Calculated properties

Task: estimate the HSE06 result for CsNa2AsSe4 [I-42m].
Answer: calculated smallest direct gap 2.445 eV and hole mass (harmonic mean over directions) 1.541 m_e

As measured, unstrained ZnS (4H, P63mc) has a band gap of 3.85 eV.
Task: estimate the r2SCAN result for 4H-ZnS (-3% axial strain in the [1-100] direction).
Answer: calculated smallest direct gap 2.678 eV

Task: estimate the HSE06 result for MgCu2TiSe4 [No. 82] (in the unit cell of MgCu2TiS4).
Answer: calculated smallest direct gap 2.307 eV

Task: estimate the HSE06 result for Ba2HfSe4 [No. 11] (strained +3.38% in shear between [100] and [010]).
Answer: calculated smallest direct gap 3.006 eV, energy relative to the unstrained cell 0.095 meV/atom and shear stress 0.036 GPa

Task: estimate the PBEsol result for CaInAlSe4 [I-4] (-1% biaxial strain in the (100) plane).
Answer: calculated smallest direct gap 2.342 eV

Q: What does r²SCAN0 give for SiGeC2 [P3m1] (at 8 GPa)?
A: The calculated smallest direct gap is 5.326 eV.

Q: What does LDA+U give for KBiSn2O6 [R3]?
A: The calculated smallest direct gap is 2.546 eV.

Experiment gives CdSnP2 (I-42d) a band gap of 1.23 eV (77 K, direct, A transition, photoluminescence).
Task: estimate the MS-B86bl result for chalcopyrite CdSnP2.
Answer: calculated smallest direct gap 0.709 eV

Task: estimate the evGW0@r²SCAN result for Li7TaO6 [No. 146] (+1% biaxial strain parallel to (10-10)).
Answer: calculated smallest direct gap 7.584 eV

Q: What does HSE06 give for ordered Ga0.75Al0.25P0.25As0.75 [No. 156]?
A: The calculated smallest direct gap is 1.701 eV.

Task: estimate the HSE06@PBE result for Ba2SbTaO6 [R-3] (at 6 GPa).
Answer: calculated smallest direct gap 2.618 eV

Task: estimate the LDA result for K5PtCuO2 [P4/mmm] (remark: doubtful: the smearing may have much effect on the result).
Answer: calculated smallest direct gap 0.259 eV

Experiment gives SnSe0.25S0.75 (alloy, orthorhombic, Pnma) a smallest direct gap of 1.2 eV (film, UV-Vis transmission).
Q: What does PBEsol give for ordered SnSe0.25S0.75 [No. 6] (-1.2% biaxial strain parallel to (010))?
A: The calculated smallest direct gap is 0.394 eV.

Q: What does LDA give for C26H18Se2 [P-1] (at 2 GPa)?
A: The calculated smallest direct gap is 1.750 eV.

In the lab, unstrained BaTiO3 (Pm-3m) shows a band gap of 3.41 eV (thermal gap from high-temperature equilibrium conductivity (above 600 C), conductivity minimum vs PO2).
Q: What does GW (G0W0@PBE) give for cubic BaTiO3 [No. 221] (strained +1.5% in shear between [001] and [110])?
A: The calculated smallest direct gap is 3.104 eV.

Task: estimate the PBEsol0 result for GaSeBr7 [No. 7] (+2% strain along the [100] axis, no transverse cell relaxation).
Answer: calculated smallest direct gap 3.868 eV

Task: estimate the HSE06 result for La3TiO4Cl5 [No. 62] (-1% biaxial strain parallel to (100)).
Answer: calculated smallest direct gap 5.168 eV, hole mass (harmonic mean over directions) 0.906 m_e, energy relative to the unstrained cell 1.544 meV/atom and mean in-plane stress, positive in tension -1.270 GPa

Task: estimate the HSE06 result for Pb5HgO6 [C2/m].
Answer: calculated smallest direct gap 1.516 eV

Q: What does HSE06 give for In4Al2P5As [No. 156] (-1.6% biaxial strain parallel to (0001))?
A: The calculated smallest direct gap is 1.550 eV, the hole mass (harmonic mean over directions) is 0.283 m_e, the energy relative to the unstrained cell is 6.220 meV/atom and the mean in-plane stress, positive in tension is -2.608 GPa.

Task: estimate the PBEsol result for PtSTe [F-43m].
Answer: calculated smallest direct gap 0.772 eV

Task: estimate the HSE06 result for ordered MgMo0.75W0.25N2 [No. 44].
Answer: calculated smallest direct gap 2.349 eV

Q: What does vdW-DF-C09 give for ordered Y2CSe0.5S0.5 [No. 160]?
A: The calculated smallest direct gap is 0.312 eV.

Q: What does r2SCAN give for Cs3Ag2I [No. 123] (+1.5% axial strain in the [100] direction)?
A: The calculated smallest direct gap is 1.166 eV.

Task: estimate the rev-vdW-DF2 result for ScBr2I [No. 12].
Answer: calculated smallest direct gap 2.496 eV

Task: estimate the r2SCAN result for SrCdF4 [No. 88] (in the unit cell of SrZnF4).
Answer: calculated smallest direct gap 5.003 eV

Q: What does HSEsol give for BaZrIrAl [F-43m]?
A: The calculated smallest direct gap is 0.943 eV.

Q: What does HSE06+D3 give for HfSe3 [P21/m] (+2% uniaxial strain along [100], other dimensions held)?
A: The calculated smallest direct gap is 1.350 eV, the energy relative to the unstrained cell is 2.725 meV/atom and the uniaxial stress, positive in tension is 1.840 GPa.

Task: estimate the PBEsol result for Na2O [No. 136].
Answer: calculated smallest direct gap 1.021 eV

Q: What does HSE06+D3 give for SnBiTe3 [No. 148]?
A: The calculated smallest direct gap is 0.664 eV.

Task: estimate the WC result for SrLiAs [No. 194].
Answer: calculated smallest direct gap 1.321 eV

Task: estimate the SG4 result for K2AuCuSe2 [C2/m] (on the lattice of Rb2AuCuSe2).
Answer: calculated smallest direct gap 1.399 eV

Q: What does DD-r²SCANH give for C6H8O4 [P1]?
A: The calculated smallest direct gap is 7.345 eV.